Simulation summary

According to GGA-PBE, CuCoAl2 (P4/mmm) has a bulk modulus B of 141 GPa.

At the r²SCAN level, LaPd3B (Pm-3m) (P = 4 GPa) shows a volume per atom of 16 A^3/atom. Measurements on LaPd3B (Pm-3m) at ambient pressure find a volume of 15.13 Å³/atom (diffraction).

At the r²SCAN level, SnSi2CGe2 (P3m1) (P = 5 GPa) shows a volume per atom of 19 A^3/atom.

At the B3LYP level, CsCl-type CsAu (Pm-3m) (-1% uniaxial strain along [110]) shows a calculated direct band gap of 2.621 eV.

At the GGA-PBEsol level, TiTa (Cmmm) ((010)-plane biaxial strain: -1%) shows a density of states at the Fermi level of 1.771 states/eV per atom, a mean magnitude of the group velocity on the Fermi surface of 3.557 10⁵ m/s, a ΔE vs. the undeformed cell of 1.974 meV/atom and a half-trace of the in-plane stress tensor (compression negative) of -1.831 GPa.

According to HSE06, TiGe (F-43m) (remark: doubtful: the step to a band edge, which was taken from another method's bands, may not hold here) has a calculated electronic band gap of 0.8 eV.

At the PBE0 level, titanium orthosilicate (Cmmm) shows a calculated electronic band gap of 3.4 eV.

According to PBEsol+D3(BJ), SbSeI (Pnma) (+1% uniaxial strain along [100], other dimensions held) has a conduction-band effective mass of 0.25 m_0.

At the PET-OMAD-S (machine-learned potential) level, Ti3C2Ge (P63/mmc) (-1% uniaxial strain along [1-100]) shows a volume per atom of 12 A^3/atom.

At the ADP (force field) level, TaCu (R-3m) ((0001)-plane biaxial strain: +2.25%) (remark: doubtful: it relaxed to a cell whose proportions differ from the given one's by over 8%) shows a volume per atom of 16 A^3/atom.

According to GGA-PBE, In3O4 (Fd-3m) has an electronic DOS in a window of about ±0.4 eV centered on the Fermi energy of 0.187 states/eV per atom, a G_VRH of 35.71 GPa, an E_Hill of 97.56 GPa, a Poisson's ratio νH in the Hill approximation of 0.366, an aggregate compressional wave velocity VP of 5.072 km s⁻¹ and a polycrystalline shear wave velocity of 2.333 km s⁻¹.

At the GGA-PBE level, a sheet of NbS2 (+1.5% biaxial strain in its plane) shows a calculated electronic band gap of 0.0 eV.